Computed values

rev-vdW-DF2 gives WMoSe3Te in P3m1 (-1.5% uniaxial strain along [1-100]) a V/N of 21.5 Å^3/atom.
PBEsol gives rhombohedral Sc₂AlBiO₆ in R3 (-2% isotropic strain within the (0001) plane) a V/N of 11.2 Å^3/atom.
MACE-MPA-0 (machine-learned potential) predicts that CuPt-ordered In₀.₅Al₀.₅P in R3m has a V/N of 23.6 Å^3/atom.
PBE gives monoclinic YSc₂In₂N₅ in Cm a V/N of 12.8 Å^3/atom.
PET-OMAD-S (machine-learned potential) predicts that Pt4Zn3Ge3 in P2/m has a V/N of 16.2 Å^3/atom.
MACE-MPA-0 (machine-learned potential) predicts that TaNb3N4 in Imm2 (-1.2% biaxial strain in the (001) plane) has a V/N of 10.7 Å^3/atom.
r2SCAN gives 3R-copper indium oxide (-2% strain applied along the [0001] axis) a V/N of 13.7 Å^3/atom. As measured, unstrained CuInO2 (R-3m) has a volume of 13.60 Å³/atom (diffraction).
PBE predicts that trigonal CdCu₃S₂Se₂ in P3m1 has a V/N of 21.3 Å^3/atom.